Formula; Symmetry; System; Functional; Remark; Result; lab value
MgZn3O4; C2/m; (001) surface, 11.1 Å film; DFT (PBEsol); -; surface energy per unit area 0.7 J m⁻²; -
rhombohedral Ru-Ni-Cu compound RuNi2Cu2; R-3m; -; SevenNet-0 (machine-learned potential); without LO-TO splitting; top zone-centre optical mode 226 cm-1; -
tetragonal palladium gold arsenide Pd5AuAs; P4/mmm; neutral arsenic vacancy (V_As), 28 atoms/cell; DFT (PBEsol); -; near-Fermi-level density of states (DOS, window half-width ≈ 0.4 eV) 0.785 states/eV per atom; -
rhombohedral ordered In0.8Al0.2As0.6Sb0.4; R3m; (11-20) surface plane, 4.4 Å slab; HSE06 hybrid DFT; -; theoretical Eg^dir 2.180 eV; -
monoclinic hafnium tantalum nitride HfTa3N6; P2_1/m; neutral nitrogen vacancy (V_N) (site 5 of 6), relative to the pure elements, supercell of 40 atoms; PET-OMat-S (machine-learned potential); -; E_f 2.6 eV; -
orthorhombic Ni-Ag-Cu compound NiAg2Cu5; Pmmm; -; HSE06 hybrid DFT; -; near-Fermi-level density of states (DOS, window half-width ≈ 0.4 eV) 0.258 states/eV per atom; -
tetragonal H4Pb2CuO4Cl2; P4mm; sulfur-on-chlorine substitution (S_Cl) (1-fold site), 1/4 substitution; r2SCAN meta-GGA; -; "net spin magnetisation per cell 3 μB; max. atomic spin moment ms 0.808 μB"; -
orthorhombic bismuth indium selenide Bi3InSe6; Cmc2_1; gallium-on-indium substitution (Ga_In), 1/4 substitution; r2SCAN meta-GGA; -; "theoretical largest Eg near the Fermi energy 1.182 eV; theoretical E_gap (HOMO-LUMO) 1.182 eV"; Bi1.5In0.5Se3 (alloy, R-3m): band gap 0.6 eV (film, optical)